First-principles data

Crystal, Space group, Case, Functional, Remark, Computed E_gap [eV], experiment
CoCu2, I4/mmm, -, revPBE, -, 0.0, -
ordered Ga0.75Al0.25N, Pm, -, LDA, -, 2.5, "Ga0.75Al0.25N (alloy, amorphous): optical gap 4.1 eV (film, from transmission cutoff near 300 nm, UV-visible transmission)"
ordered Sc0.625Al0.25In0.125N, Cmm2, -, B3LYP, -, 2.6, -
TaTe2, P63mc, "sheet, 4 layers", LDA, -, 0.0, "bulk TaTe2 (C2/m): band gap 0 eV (metallic, no gap)"
VSnS2Se2, C2/m, "sheet, 2 layers", GGA-PBE, -, 0.0, -
W3Mo2, Fmmm, "(010) surface, 4.4 Å film", RPBE, -, 0.0, -
ZrGeSi, Fdd2, "(010) surface, 4.6 Å film", GGA-PBE, -, 0.0, -
Sr4Hf2ZrNbO12, I4/mmm, -, GGA-PBE, -, 0.0, -
Ba4Mg2P3Cl3, C2/m, -, HSE06, -, 0.7, -
Na3W5, R32, -, PBE+rVV10L, -, 0.0, -
RbKPtCl6, F-43m, -, HSE06@PBE, -, 3.2, -
Li2ZnSi2O6, P2, -, PBE0@PBE, -, 6.6, -
HfMoN2, P-6m2, "(11-20) facet, 4.4 Å film", GGA-PBE, -, 0.0, -
TiTaC2, R-3m, -, rev-vdW-DF2, -, 0.0, -
Pb3BrCl5, -, sheet, HSE06, -, 4.0, -
FeNiTe2, P-3m1, "(11-20) facet, 7.8 Å film", r²SCAN, doubtful, 0.0, -
ZrSn3S8, P2/m, "isolated sheet, 2 layers", LAK, -, 1.4, -
LiGaS2, P-3m1, "(10-10) surface, 15.3 Å film", PW91, -, 1.4, "LiGaS2 (Pna21): optical gap 4.02 eV (at 80 K, from a Tauc plot of absorption, on a single crystal)"
Sb2STe2, R3m, "isolated sheet, 2 layers", HSE06@PBE, -, 0.6, -
In2Te5, I4/m, -, GW (G0W0 from PBE), -, 1.2, -
B3 TiC, -, -, GGA-PBE, -, 0.4, -
BiSbTe3, -, isolated sheet, HSE06, -, 1.2, -
B1 MgO, -, -, PBE0@PBE, -, 7.3, band gap 7.8 eV
tetragonal NaNbO3, P4/mbm, -, LDA, -, 1.6, NaNbO3 (Pbcm): band gap 3.4 eV (approximate typical value)
KAlMo2O8, P-3m1, "(10-10) facet, 4.9 Å film", HSE06@PBE, -, 2.0, -
MgHgZnTe3, Imm2, "(100) facet, 6.7 Å film", HSE06@PBE, -, 2.0, -
SrCo2As2, I4/mmm, -, GGA-PBE, -, 0.0, -
ordered W0.5Mo0.5STe, Cm, "isolated sheet, 2 layers", HSE06@PBE, -, 1.6, -
ordered Sc0.5In0.25Al0.25N, C2/m, -, GGA-PBE, -, 1.6, -
ScVSi4, F222, -, r²SCAN, -, 0.0, -
TaN, -, "(11-20)-oriented film, about 10 Å thick, with Nb for the outermost Ta", HSE06, -, 0.0, -
3R-MoS2, R3m, "isolated sheet, 3 layers", HSE06@PBE, -, 1.6, -